When Al₅InP₃Sb₃ [P3m1] is calculated with PBEsol, the V/N is 25.3 Å³/atom.
We ran EAM (force field) on AlCuNiZr [F4̄3m] (+1.5% biaxial strain in the (001) plane) and found that its V/N is 15.0 Å³/atom.
In the lab, CaGe2O5 (P1) shows a volume of 11.28 Å³/atom (diffraction). We ran SevenNet-l3i5 (machine-learned potential) on titanite-type CaGe₂O₅ [C2/c] and found that its V/N is 11.9 Å³/atom.
We ran rev-vdW-DF2 on ordered RuGe₀.₄Si₀.₆ [P4/mmm] and found that its V/N is 13.1 Å³/atom.
When BiSn₂Cd₂As₃ [C2] is calculated with r2SCANh, the V/N is 30.3 Å³/atom.
We ran PET-MAD-S 1.6 (machine-learned potential) on Ca2BiSb2 [Immm] (-1.2% biaxial strain in the (100) plane) and found that its V/N is 30.1 Å³/atom.
When In₅N₂P₂As [R3m] is calculated with r2SCAN, the V/N is 21.9 Å³/atom.
When Sn₂Mn₂Sr [I4/mmm] is calculated with PBEsol, the V/N is 22.9 Å³/atom.
When ordered LuTe₀.₅S₀.₅ [R3m] is calculated with PBEsol, the V/N is 22.1 Å³/atom.
When Bi2Mg2Ca (P-3m1) is measured, the volume is 29.57 Å³/atom (173 K, diffraction). When Bi₂Mg₂Ca [P3̄m1] is calculated with PET-OMAD-S (machine-learned potential), the V/N is 29.4 Å³/atom.
We ran r2SCAN+D3(BJ) on As₂SSe₂ [R3̄m] (+3% biaxial strain in the (0001) plane) and found that its V/N is 22.7 Å³/atom.
When Cd2Zn3S2Se3 [Imm2] (-1.5% uniaxial strain along [010]) is calculated with LDA, the V/N is 22.5 Å³/atom.
When Zn₂Hg₂SSe₃ [R3m] is calculated with LDA+U, the V/N is 23.5 Å³/atom.
When Bi₂Mn₂Ba [I4/mmm] (at 2 GPa) is calculated with MACE-MPA-0 (machine-learned potential), the V/N is 26.7 Å³/atom.
We ran PBEsol on InCsBr₂ [C2/c] and found that its V/N is 40.6 Å³/atom.
When Cs₂SiS₃ [C2/m] is calculated with PBEsol, the V/N is 32.4 Å³/atom.